First-principles data

Compound	Symmetry	Case	Theory	Remark	Result	expt.
AuZr4C2As	P-6m2	Ta on the Zr site (site 2 of 2), 1/16 substitution	HSE	-	D(E) averaged from about 0.4 eV below to about 0.4 eV above EF 0.413 states/eV per atom	-
AlIr2NbSr	I-4m2	-	r²SCAN	-	length of lattice vector a 4.253 Å; unit-cell parameter c 11.11 Å	-
Ti2PbCaO6	Amm2	neutral antisite Ti on the Ca sublattice, supercell size: 40 atoms	HSE	doubtful: the moment doesn't fit the electron count, so bands are partly filled on this k-mesh	computed largest energy gap near the Fermi level 1.868 eV; computed energy gap between occupied and unoccupied states 0.000 eV; total spin magnetic moment of the cell 1 Bohr magnetons; maximum local spin moment 0.795 Bohr magnetons	-
Mg3Ca5C16	Fmmm	-	PET-OMAD-S (machine-learned potential)	-	cell volume per atom 15 Å^3/atom	-
Ti5Ru4Al	P4/mmm	(101) surface, 12.0 Å film	r²SCAN	-	specific surface energy 2.7 J/m2	-
Pd3Nb13	Amm2	-	r2SCAN+rVV10	-	D(E) averaged from about 0.4 eV below to about 0.4 eV above EF 0.851 states/eV per atom	-
BiF2Cl	-	(001) film, ~14 Å thick, indexed on the ordered crystal's axes	r²SCAN	-	electron affinity (EA) 4.4 eV	-
Hg2CdS3	Cc	-	r²SCAN	-	cell volume per atom 26 Å^3/atom	-
Ga2AlP2Sb	Cm	(010) surface, 4.0 Å film	LDA	-	ionisation energy 5.5 eV	-
ZrSb	Cmcm	(010) facet, 15.6-Å-thick slab	r2SCAN+SOC	-	D(E) averaged from about 0.2 eV below to about 0.2 eV above EF 0.653 states/eV per atom	-
Zr3Fe2Si4	C2/m	(010) facet, 5.8-Å-thick slab	PBEsol+DMFT	-	highest long-lived on-site d-electron moment in the paramagnetic (PM) phase 2.037 Bohr magnetons; largest instantaneous d-shell magnetic moment 2.386 Bohr magnetons	-
Cs2U2O7 (cesium diuranate)	C2/m	neutral vacant O site (4-fold site), supercell size: 33 atoms	RS-DDH	doubtful	computed largest energy gap near the Fermi level 2.244 eV; computed energy gap between occupied and unoccupied states 1.309 eV; total spin magnetic moment of the cell 2 Bohr magnetons	-
γ-Rh2SrAs2	-	(101) facet, 15.2-Å-thick slab	GGA-PBEsol	-	specific surface energy 1.0 J/m2	-
Ti2HfGeO8	Immm	(010) facet, 9.7-Å-thick slab	MACE-MPA-0 (machine-learned potential)	-	specific surface energy 0.8 J/m2	-
Ga3In3As2Sb4	P3m1	Cd on the In site (site 1 of 3), 1/9 substitution	r²SCAN	-	length of lattice vector a 4.339 Å; unit-cell parameter c 21.84 Å; average bond length at the dopant site (4 nearest neighbors) 2.755 Å; volume change per atom -0.552 %	-
Pd4La2P3	C2	neutral vacant P site (6-fold site), supercell size: 36 atoms	HSE	-	D(E) averaged from about 0.4 eV below to about 0.4 eV above EF 0.240 states/eV per atom	-
V2CS2	P-3m1	sheet, 1L	rMS-RPBEl	-	D(E) averaged from about 0.2 eV below to about 0.2 eV above EF 0.325 states/eV per atom	-
AlPd2	Pnma	Ga on the Pd site (site 2 of 2), 1/16 substitution	vdW-DF2	doubtful: it includes the strain energy of another functional's geometry	substitution energy E_sub 0.8 eV	-
Ta2O5 (tantalum(V) oxide)	Cmmm	Mo on the Ta site, 25% Mo-doped	GGA-PBEsol	doubtful: the moment doesn't fit the electron count, so bands are partly filled on this k-mesh	computed largest energy gap near the Fermi level 1.200 eV; computed energy gap between occupied and unoccupied states 0.000 eV	undoped Ta2O5 (Amm2): band gap = 4.0 eV (powder, diffuse reflectance)
Al2Fe5MnNb4	Amm2	-	PET-OMat-S (machine-learned potential)	-	modulus of rigidity (Hill average) 87.06 GPa; isotropic Young's modulus in the Voigt–Reuss–Hill (VRH) scheme 225.0 GPa; ω_max(Γ) of the simulation cell 422.7 cm^-1; mixing energy relative to Nb2Mn3Al and Nb2Fe3Al in the P63/mmc structure -0.285 meV per atom; ν_VRH 0.292; longitudinal sound velocity vl (polycrystalline) 6.233 km/s	-
VO (vanadium monoxide)	R-3m	(11-20) facet, 5.3-Å-thick slab	GGA-PBEsol	-	magnetic moment per atom 0.1 Bohr magnetons per atom	-
AuPdSb2	-	(10-10) film, thickness ~15 Å, Sn replacing the outermost Sb atoms	r²SCAN	-	work function φ 4.3 eV	-
InCuCa	P-62m	(10-10) facet, 12.7-Å-thick slab	HSE	doubtful: it includes the strain energy of another functional's geometry	specific surface energy 0.9 J/m2	-
Zr5Ge3	Fmmm	neutral interstitial H, Ge-rich limit, 32-atom supercell	r2SCAN+SOC	-	formation enthalpy -1.2 eV	-